DFT results

* scheelite-type YVO4 (I41/a, No. 88): BEEF-vdW atomic volume 12.2 A^3/atom [measured: YVO4 (I41/amd): volume = 13.28 Å³/atom (diffraction)]
* TiZn5 (Cmmm): r2SCAN lowest optical-branch frequency at the BZ center (negative for an imaginary mode) 115.0 cm^-1
* CuGa2AsSe2 (I-4m2, No. 119): PET-MAD-S 1.6 (machine-learned potential) atomic volume 22.3 A^3/atom
* K2HgSnSe4 (I-42m, No. 121), +3% isotropic strain within the (001) plane: r2SCANh atomic volume 30.5 A^3/atom [measured: unstrained K2HgSnSe4 (I-42m): volume = 28.27 Å³/atom (diffraction)]
* MgAuZn2Se4 (I-42m, No. 121), -1.2% isotropic strain within the (001) plane: PET-OMAD-S (machine-learned potential) energy relative to the unstrained structure 0.884 meV/atom, half-trace of the in-plane stress tensor (compression negative) -0.509 GPa
* Ga3AlPBi3 (Pmm2, No. 25): BEEF-vdW average DOS within approximately ±0.4 eV of the Fermi level 0.111 states/eV per atom
* NaAg2YCl6 (R-3): r2SCAN mass per unit volume 3.449 g/cm³, mean NN distance 2.669 Å, cell parameter a 6.826 Å, length of lattice vector c 19.35 Å, average distance from the Na site to its 6 nearest neighbors 2.798 Å
* Zr2AlIn (Pmmm, No. 47): LDA average DOS within approximately ±0.2 eV of the Fermi level 0.725 states/eV per atom, avg. Fermi velocity v_F 4.063 10⁵ m/s